Nb3O7Cl (Pnma): calculated and measured properties

Volume. Calculations give 14.93 Å³/atom with DFT-r2SCAN. Measurements give 14.79 Å³/atom (293 K, diffraction).